First-principles data

Formula	Space group	Case	expt.	Functional	Remark	Result
tetragonal Ba2Zn intermetallic	I4/mmm	-	-	r2SCAN+rVV10	-	formation energy -0.1 eV per atom
hexagonal sodium niobium sulfide NaNbS2	P6_3/mmc	temperature: 300	-	r2SCAN	-	highest principal lattice thermal conductivity (LTC) at 300 K from an r2SCAN phonon BTE calculation 14.79 W/m·K; lowest directional κ_L at 300 K (r2SCAN) 4.80 W/m·K; lattice thermal conductivity anisotropy κ_max/κ_min at 300 K (r2SCAN) 3.1; directionally averaged lattice thermal conductivity κ_l at 300 K for a monoisotopic composition (Peierls–Boltzmann equation, r2SCAN) 11.51 W/m·K; mean fractional phonon linewidth ⟨Γ/ω⟩ at T = 300 K from r²SCAN 1.0 %; relative coherence contribution to the lattice thermal conductivity at 300 K (BTE, r2SCAN) 2 %
orthorhombic SrPtAl intermetallic	Pnma	-	-	r2SCAN, from the optical spectrum	-	conduction-electron plasma energy 3.77 eV
monoclinic Ge6SiAs4	Cm	-	-	HSE06	-	calculated energy band gap 0.8 eV
orthorhombic CsBiCdSeS2	Cmcm	-	-	r2SCAN+rVV10	-	magnetic moment per atom 0.0 Bohr magnetons per atom
tetragonal Ba2OTe	P4/nmm	-	-	r2SCAN+rVV10 with independent particles and HSE06's gap	-	ε_∞ (IPA) 4.87; difference in optical absorption threshold between polarizations 0.85 eV; theoretical maximum solar cell efficiency for a film 500 nm thick 6.0 %; linear absorption coefficient at a wavelength of 589 nm 0.00 per μm
monoclinic barium yttrium silver oxide BaYAgO3	C2/m	-	-	r2SCAN with independent particles and HSE06's gap, where absorption reaches 1 per μm	-	photon energy at α = 1 × 10⁴ cm⁻¹ 2.39 eV
tetragonal germanium diphosphide	P-42_1m	-	-	r2SCAN+rVV10	-	electron DOS mass 0.78 m0; electron effective mass in the lightest direction 0.26 m0; heaviest principal electron mass 0.34 m0; splitting between the lowest and next conduction bands at the conduction band minimum 1.15 eV; hole density-of-states effective mass 1.18 m0; m_h* along the lightest direction 0.22 m0
hexagonal SrMg2Ag3 intermetallic	P6/mmm	-	-	r2SCAN	-	formation energy -0.2 eV per atom
monoclinic ZrO(OH)2·6H2O	P2/m	-	-	derived from perturbation theory for the dielectric response (r2SCAN)	-	greatest of the three principal refractive indices 1.68; largest principal Born effective charge of Zr 7.89 e
monoclinic sodium trititanate	P2_1/m	-	volume 12.16 Å³/atom (diffraction)	r2SCAN+rVV10	-	atomic volume 12 Å³/atom
Hg2SnCl6	C2/m	start: r²SCAN	-	GW (G₀W₀@r2SCAN)	-	calculated energy band gap 3.3 eV
BiBr2Cl	Pnma	-	-	r2SCAN+rVV10	-	magnetic moment per atom 0.0 Bohr magnetons per atom
tetragonal AgAu4 intermetallic	I4/m	-	-	isotropic Eliashberg theory in PBEsol	-	isotropic Eliashberg T_c 0.0 K
monoclinic ytterbium magnesium fluoride Yb2MgF6	P2_1/c	-	-	r2SCAN	-	modulus of rigidity 36 GPa; modulus of elasticity 91 GPa
monoclinic NbO2(ClO2)	P2_1	-	-	HSE06	-	calculated direct band gap 3.19 eV
rhombohedral BaSeCl6	R-3m	-	-	r2SCAN+rVV10	-	calculated direct band gap 2.21 eV
tetragonal CsRh2PbBi intermetallic	P4/nmm	-	-	r2SCAN	-	formation energy -0.2 eV per atom
CaMnAs2	Imm2	-	-	r2SCAN	-	atomic volume 21 Å³/atom
Rb2SrBeI6	Cmc21	-	-	r2SCAN	-	calculated density 3.73 g/cc; energy relative to competing phases 25 meV/atom; energy of cohesion 2.93 eV per atom
tetragonal strontium lead sulfide SrPbS2	P4/mmm	-	-	vdW-DF-cx	-	formation energy -1.4 eV per atom
cubic platinum digermanide	Pa-3	-	-	r2SCAN	-	magnetic moment per atom 0.0 Bohr magnetons per atom
rhombohedral silver bismuth telluride	R-3m	-	-	r2SCAN with spin-orbit coupling	-	E_inv (r2SCAN, negative for inverted bands) 0.39 eV
rhombohedral barium nitride	R-3c	-	Ba3N2 (phase not stated): density 4.783 g/cm³ (298 K)	r2SCAN+rVV10	-	calculated density 5.63 g/cc; energy of cohesion 3.82 eV per atom
cubic AcHO	F-43m	-	-	r2SCAN+D4	-	magnetic moment per atom 0.0 Bohr magnetons per atom
tetragonal sodium thallium selenide NaTl3Se4	P4/mcc	-	-	r2SCAN+rVV10	-	calculated direct band gap 1.16 eV
orthorhombic scandium titanium oxide ScTiO3	Pnma	-	-	r2SCAN+U	-	magnetic moment per atom 0.2 Bohr magnetons per atom
rhombohedral potassium tantalum telluride KTa3Te6	R-3	-	-	optB86b-vdW	-	calculated density 6.98 g/cc; total DOS at the Fermi energy 0.505 per eV per atom
hexagonal yttrium nickel iodide Y2Ni2I	P-6m2	-	-	r2SCAN+rVV10	the magnetic order is undecided	maximum local magnetic moment 0.17 Bohr magnetons; μ_0M_s 0.03 T; Fermi-level spin polarization magnitude 36 %; lowest energy among non-FM spin configurations, referenced to FM 3 meV per magnetic atom
orthorhombic cesium lithium oxide CsLiO	Cmce	-	-	r2SCAN+rVV10	-	formation energy -1.6 eV per atom
MoN2	P63/mmc	-	-	r2SCAN	-	atomic volume 9 Å³/atom
cubic potassium niobium sulfide K3NbS4	I-43m	-	-	r2SCAN	-	calculated density 2.41 g/cc; energy relative to competing phases 34 meV/atom; energy of cohesion 4.03 eV per atom